Computed values

## PCl3 (R-3), at 1 GPa
r2SCAN+D3(BJ) results
remark: doubtful
length of lattice vector c: 20.43 Å

## gray antimony (Sb)
MACE-MPA-0 (machine-learned potential) results
remark: doubtful: it relaxed to a cell whose proportions differ from the given one's by over 8%
volume: 32.4 Å³ per atom
measured: volume 30.21 Å³/atom (299 K, diffraction)

## zinc-blende AlP
GLLB-SC results
calculated smallest direct gap: 4.740 eV
measured: smallest direct gap 3.62 eV (zincblende, 298 K)

## chalcopyrite CuInSe2 (I-42d)
DFT (PBEsol) results
remark: doubtful: it includes the strain energy of another functional's geometry
E_f: -0.37 eV/atom
measured: formation enthalpy -0.52 eV/atom

## fluorite ThO2
HSEsol results
calculated energy band gap: 6.07 eV
measured: band gap 6.0 eV (fluorite)

## ordered AlTe0.5Se0.5 (R3m)
PBE+D3(BJ) results
c13: 9.92 GPa
c33: 34.01 GPa
c44: 9.93 GPa
ν (Hill average): 0.238

## MnFePd3Ni3 (Amm2)
RPBE results
volume: 13.5 Å³ per atom

## orthorhombic CrVO4 (Cmcm)
HSE06 hybrid DFT results
maximum spin magnetic moment on a single atom: 2.858 μB
measured: ordered moment 2.1 μB (for Cr, 4.2 K)